{"formula": "Al4P3As", "sg": "P-4m2", "case": "(001) plane strained biaxially by +0.75%", "xc": "DFT-PBE", "remark": "without LO-TO splitting", "top zone-centre optical mode [cm⁻¹]": 445}
{"formula": "Ta2CSi", "sg": "R-3m", "xc": "DFT-PBE", "N(E) within ~0.2 eV of EF [states/eV per atom]": 0.661, "mean Fermi speed [10⁵ m/s]": 5.103}
{"formula": "MgScSe2I", "sg": "I-4m2", "case": "pressurized to 1.5 GPa", "xc": "DFT-PBEsol", "remark": "without LO-TO splitting", "top zone-centre optical mode [cm⁻¹]": 309}
{"formula": "Zr4Al3", "sg": "P6/mmm", "case": "(0001) plane strained biaxially by +2.4%", "xc": "DFT-r2SCAN", "N(E) within ~0.2 eV of EF [states/eV per atom]": 0.429, "strain-induced change in total energy [meV/atom]": 16.60, "half-trace of the in-plane stress tensor (compression negative) [GPa]": 5.410}
{"formula": "Na4FeO3", "sg": "Cc", "case": "ε_[001] = -1%, uniaxial", "xc": "DFT-r2SCAN", "distance from iron to the furthest atom in its first coordination sphere [Å]": 1.885, "mean transverse normal strain [%]": 0.209}
{"formula": "K2TeOF4", "sg": "Cmcm", "xc": "DFT-r2SCAN", "unit-cell parameter a [Å]": 6.247, "b-axis lattice constant [Å]": 13.40, "unit-cell parameter c [Å]": 6.624, "crystal density [g/cc]": 3.568, "average nearest-neighbor distance ⟨dNN⟩ [Å]": 2.169, "lab value": "a = 6.3, b = 13.989, c = 6.517 Å (diffraction, on the paper's own axes)"}
{"formula": "anatase-type SnO2", "xc": "AM05", "cell volume per atom [A^3/atom]": 14, "lab value": "SnO2 (P42/mnm): volume 11.91 Å³/atom (diffraction)"}
{"formula": "Pt7PdGeSi7", "sg": "Pm", "case": "(001) plane strained biaxially by +3%", "xc": "DFT-PBEsol", "unit-cell parameter a [Å]": 5.769, "b-axis lattice constant [Å]": 3.701, "unit-cell parameter c [Å]": 11.59, "crystal density [g/cc]": 11.68, "average nearest-neighbor distance ⟨dNN⟩ [Å]": 2.435, "minimum first-shell distance around Si [Å]": 2.412}
{"formula": "Fe2PBi", "sg": "P-6m2", "case": "pressurized to 2.5 GPa", "xc": "DFT-PBE", "theoretical band-gap energy [eV]": 0.0}
{"formula": "Mn2AlB2 MAB phase", "xc": "DFT (LDA)", "N(E) within ~0.2 eV of EF [states/eV per atom]": 0.644, "spin polarisation in the vicinity of the Fermi level [%]": 9.83, "maximum local spin moment [μ_B]": 0.234, "lab value": "ordered moment 0.71 μB (for Mn, 1.6 K, neutron powder diffraction)"}
{"formula": "SnHf3O8", "sg": "Immm", "xc": "DFT-PBEsol", "cell volume per atom [A^3/atom]": 12}
{"formula": "CdHgZnS3", "sg": "P3m1", "xc": "HSE06@PBE", "theoretical band-gap energy [eV]": 1.5}
{"formula": "Au2IBr", "sg": "I41md", "xc": "PBE+D3(BJ)", "remark": "without LO-TO splitting", "top zone-centre optical mode [cm⁻¹]": 221}
{"formula": "FeBr2", "case": "2D form, strained +3% along both in-plane axes", "xc": "DFT (LDA)", "lowest optical-branch frequency at the BZ center (negative for an imaginary mode) [cm⁻¹]": 97.91}
{"formula": "RuCoNi2", "sg": "R-3m", "xc": "PBE+D2", "N(E) within ~0.2 eV of EF [states/eV per atom]": 1.338, "mean Fermi speed [10⁵ m/s]": 2.917, "spin polarisation in the vicinity of the Fermi level [%]": -33.14, "maximum local spin moment [μ_B]": 1.793}
{"formula": "Mg5Cu2O7", "sg": "I4/mmm", "xc": "DFT-PBE", "total magnetic moment per atom [μB per atom]": 0.1}
{"formula": "Cd3HgSe4", "sg": "P3m1", "xc": "PET-OMAD-S (machine-learned potential)", "cell volume per atom [A^3/atom]": 28}
{"formula": "Ti4V3N7", "sg": "C2/m", "case": "ε_[100] = +1%, uniaxial", "xc": "DFT (LDA)", "theoretical band-gap energy [eV]": 0.0}
{"formula": "Mn2NiGaAl4", "sg": "Pmmm", "xc": "DFT-PBE", "total magnetic moment per atom [μB per atom]": 0.6}
{"formula": "wurtzite GaAs", "sg": "P63mc", "xc": "DFT-HSE06", "theoretical minimum direct band gap [eV]": 1.317, "lab value": "GaAs (F-43m): band gap 1.4 eV (300 K)"}
{"formula": "ThRh2", "sg": "Fd-3m", "xc": "DFT-PBEsol", "E_f [eV per atom]": -0.8}
{"formula": "LiO4I", "sg": "I41/a", "xc": "DFT-PBE", "isotropic shear modulus μ (Hill approximation) [GPa]": 9.65, "E_VRH [GPa]": 23.66, "single-crystal elastic constant C11 [GPa]": 49.30, "single-crystal elastic constant C12 [GPa]": 27.30, "single-crystal elastic constant C13 [GPa]": 11.61}
{"formula": "Se5S", "sg": "P1", "case": "ε_[001] = -1%, uniaxial", "xc": "rev-vdW-DF2", "cell volume per atom [A^3/atom]": 25}
{"formula": "HfTi4C2N3", "sg": "Imm2", "xc": "DFT-PBE", "N(E) within ~0.2 eV of EF [states/eV per atom]": 0.327}
{"formula": "CdZn3SeTe3", "sg": "P3m1", "case": "pressurized to 4.5 GPa", "xc": "MACE-MPA-0 (machine-learned potential)", "remark": "without LO-TO splitting", "top zone-centre optical mode [cm⁻¹]": 204}
{"formula": "Mg2PrCu9", "sg": "P63/mmc", "xc": "DFT (LDA)", "remark": "doubtful", "N(E) within ~0.4 eV of EF [states/eV per atom]": 1.016, "spin polarisation in the vicinity of the Fermi level [%]": 57.42}
{"formula": "SiGe", "sg": "Cm", "xc": "DFT-PBEsol", "minimum first-shell distance around Ge [Å]": 2.392, "distance from germanium to the furthest atom in its first coordination sphere [Å]": 2.454}
{"formula": "SrCaTi2O6", "sg": "P4mm", "xc": "MACE-MPA-0 (machine-learned potential)", "E_f [eV per atom]": -3.3}
{"formula": "Cd3ZnSSe3", "sg": "Pm", "case": "(001) plane strained biaxially by +2.4%", "xc": "GLLB-SC", "theoretical minimum direct band gap [eV]": 1.295}
{"formula": "BiInSe2Te", "sg": "R3m", "xc": "PBE+D3(BJ)", "E_f [eV per atom]": -0.4}
{"formula": "SnMgSiGeN4", "sg": "Cm", "case": "+2% biaxial strain in the (001) plane, other dimensions held", "xc": "DFT-r2SCAN", "strain-induced change in total energy [meV/atom]": 8.561, "half-trace of the in-plane stress tensor (compression negative) [GPa]": 5.553}
{"formula": "MoSSe", "sg": "P3m1", "xc": "optB88-vdW", "cell volume per atom [A^3/atom]": 20}